crystal  space group  system  method  remark  result  expt.
Pb<sub>7</sub>S<sub>3</sub>Se<sub>4</sub>  R3m  -  PET-OMAD-S (machine-learned potential)  without LO-TO splitting  highest-frequency Γ mode without LO–TO splitting 210 cm⁻¹  -
NbCoPdSi<sub>2</sub>  I-4m2  -  r²SCAN+rVV10  -  net spin moment 0.24 μB/atom  -
body-centered cubic elemental tantalum  -  +2% uniaxial strain along [001]  LAK  -  V/N 19.1 Å3/atom  unstrained Ta (Im-3m): volume 18.01 Å³/atom (diffraction)
Sr<sub>2</sub>CrNbO<sub>6</sub>  C2/m  +2% uniaxial strain along [010]  PET-OMat-S+D3(BJ) (machine-learned potential)  not the ground state; without LO-TO splitting  highest-frequency Γ mode without LO–TO splitting 804 cm⁻¹  -
SrAl<sub>3</sub>Si  I4mm  -  PET-MAD-S 1.6 (machine-learned potential)  -  ΔH<sub>f</sub> -0.28 eV atom⁻¹  -
NiCu<sub>6</sub>Zn  P4/mmm  -  HSE06  -  computed bandgap energy 0.00 eV  -
ZrOHI  R-3m  at 4 GPa  HSE06+D3(BJ)  -  computed bandgap energy 3.00 eV  -
Mg<sub>2</sub>AlNbO<sub>6</sub>  R3  -  RPA@r²SCAN  doubtful: it includes the strain energy of another functional's geometry  ΔH<sub>f</sub> -3.04 eV atom⁻¹  -
Zn6S3TeSe2  C2  -  PET-OMat-S (machine-learned potential)  -  V/N 22.8 Å3/atom  -
Ba2BiSb2  Immm  -  MACE-MPA-0 (machine-learned potential)  -  ΔH<sub>f</sub> -0.85 eV atom⁻¹  -
plumbous oxide (PbO)  P6<sub>3</sub>/mmc  -  PBEsol  without LO-TO splitting  highest-frequency Γ mode without LO–TO splitting 369 cm⁻¹  -
ScBiAl2O6  R3  -  PBEsol  -  Δn (n<sub>e</sub> − n<sub>o</sub>) -0.016  -
zirconium(IV) oxide (ZrO<sub>2</sub>)  P4<sub>2</sub>/nmc  +2% uniaxial strain along [001], other dimensions held  HSE06  -  computed direct band gap 5.840 eV  ZrO2 (tetragonal, P42/nmc): smallest direct gap 5.87 eV (film, nanostructure, 5 nm layers in Al2O3 nanolaminate, Al2O3 absorption subtracted, optical transmission and reflection)
GaAlP<sub>2</sub>  Pmm2  -  LDA  -  ΔH<sub>f</sub> -0.50 eV atom⁻¹  -
yttrium nickelate (YNiO<sub>3</sub>)  R-3c  on the lattice of LaNiO3  PBEsol+DMFT  -  largest lasting magnetic moment of any d shell in the paramagnetic regime 0.651 μB; maximum equal-time d-shell moment 1.382 μB; quasiparticle mass renormalization 2.860  -
Ti<sub>3</sub>CuRh<sub>2</sub>  P4/mmm  -  PET-OMat-S (machine-learned potential)  doubtful: the cell is unstable against strain in DFT  C11 122.4 GPa; C12 200.4 GPa; C13 155.0 GPa; C33 164.7 GPa; C44 56.05 GPa  -
Na2HfO3  C2/c  -  PBEsol  -  computed direct band gap 3.526 eV  -
Al4N3As  P3m1  at 3 GPa  PBEsol  -  V/N 12.8 Å3/atom  -
InGa3Sb4  P-43m  -  HSE06  -  m<sub>e</sub>* 0.03 m_e  -
Sr<sub>2</sub>CaSbBr<sub>2</sub>Cl  P4/mmm  -  PBEsol  -  V/N 34.1 Å3/atom  -
Sr<sub>3</sub>Al<sub>2</sub>As<sub>4</sub>  C2/c  +0.75% biaxial strain in the (100) plane  r2SCAN  without LO-TO splitting  highest-frequency Γ mode without LO–TO splitting 343 cm⁻¹  -
Mg<sub>2</sub>HfZrCu<sub>4</sub>  P4/mmm  -  r2SCAN  -  ΔH<sub>f</sub> -0.16 eV atom⁻¹  -
MgCdS2  P4/mmm  -  HSEsol  -  computed direct band gap 2.476 eV  -
CaC2N2SeS  P-1  -  r²SCAN+SOC  doubtful: it relaxed to a cell whose proportions differ from the given one's by over 8%  V/N 18.2 Å3/atom  -
solid hydrogen peroxide (HO)  P4<sub>1</sub>2<sub>1</sub>2  +1.6% biaxial strain in the (110) plane  HSE06+D3  -  computed direct band gap 7.305 eV; elastic strain energy -0.055 meV atom⁻¹; average in-plane stress (σ<sub>xx</sub> + σ<sub>yy</sub>)/2 (tensile > 0) 0.599 GPa  -
CuNbO<sub>3</sub>  C2/m  +2.4% biaxial strain in the (001) plane, other dimensions held  PBEsol  without LO-TO splitting  highest-frequency Γ mode without LO–TO splitting 879 cm⁻¹  -
Ta<sub>2</sub>AgPdAl<sub>2</sub>  C2/m  -  r²SCAN+rVV10  -  computed bandgap energy 0.00 eV  -
PtCuPTe2  Cmc21  -  PET-OMAD-S (machine-learned potential)  -  ΔH<sub>f</sub> -0.22 eV atom⁻¹  -
Ga<sub>2</sub>Al<sub>2</sub>PSb<sub>2</sub>As  C2  -  HSE06  -  computed bandgap energy 1.51 eV  -
indium orthoniobate (InNbO<sub>4</sub>)  C2/m  -  r2SCAN  -  ΔH<sub>f</sub> -2.51 eV atom⁻¹  -
ZrNb3C4  Pmmm  -  r2SCAN  -  V/N 11.7 Å3/atom  -
NaInSnF6  P312  +0.5% biaxial strain in the (0001) plane  HSE06  -  lowest zone-centre optic mode frequency (negative when imaginary) 47.68 cm⁻¹  -